First-principles data

Q: What does r2SCAN meta-GGA give for ordered Mg0.5Hg0.25Zn0.25Te0.5S0.5 [Fmm2, #42]?
A: The volume is 27.4 Å³ per atom.

Q: What does r2SCAN meta-GGA give for Au2AgZn4 [R-3m] (on the lattice of Au2CuZn4)?
A: The resistivity at 300 K is 7.7 μΩ cm.

Task: estimate the MACE-MPA-0 (machine-learned potential) result for Na2In2TeSe3 [C2].
Answer: lowest optical phonon at the zone centre (negative if imaginary) 42.66 cm⁻¹

Task: estimate the vdW-DF-cx result for ordered Cs2Te0.5Se0.5 [P4/mmm, #123] (remark: doubtful).
Answer: hole mass (harmonic mean over directions) 1.931 m_e

Q: What does r2SCAN meta-GGA give for In2B2AsBi3 [C2]?
A: The density is 7.606 g/cm³, the mean distance to the nearest neighbour is 2.371 Å, the lattice constant a is 12.65 Å, the lattice constant b is 6.109 Å, the lattice constant c is 6.032 Å and the β of the conventional cell is 116.8 °.

Task: estimate the PBEsol+DMFT result for WMo2S5Te [P3m1] (-0.5% biaxial strain in the (0001) plane).
Answer: theoretical band gap 0.20 eV

As measured, CdTe (F-43m) at ambient pressure has a volume of 34.01 Å³/atom (diffraction).
Task: estimate the Stillinger-Weber (force field) result for zinc-blende CdTe [F-43m] (at 2 GPa).
Answer: volume 32.3 Å³ per atom

Task: estimate the MACE-MPA-0 (machine-learned potential) result for K2PdH6 [Fm-3m, #225] (remark: without LO-TO splitting).
Answer: highest zone-center phonon frequency 1951 cm⁻¹

Task: estimate the rVV10 result for Sn2S3Te [C2/m].
Answer: highest zone-centre vibration of the computed cell 278.2 cm⁻¹

Q: What does HSE06 hybrid DFT give for AuBiAs [P3m1, #156]?
A: The theoretical band gap is 0.00 eV.

Task: estimate the r2SCAN meta-GGA result for ordered CsSi0.5Ge0.5H3 [Pm, #6] (remark: without LO-TO splitting).
Answer: highest zone-center phonon frequency 1953 cm⁻¹

Q: What does DFT-LDA give for PdIn2 [I4/mcm]?
A: The volume is 19.5 Å³ per atom.

Q: What does HSE06+BSE give for LiAuO2 [C2/m]?
A: The binding energy of the lowest direct exciton is 1.135 eV.

Task: estimate the HSE06 hybrid DFT result for L12 ZrPt3 [Pm-3m] (+1.5% biaxial strain in the (001) plane, other dimensions held).
Answer: theoretical band gap 0.00 eV

Task: estimate the HSE06 hybrid DFT result for Ba3As2P4N8O6 [P-1, #2].
Answer: formation energy -1.41 eV per atom

Q: What does WC give for ordered Ti1.5Hf0.5AlC [P3m1, #156]?
A: The formation energy is -0.76 eV per atom.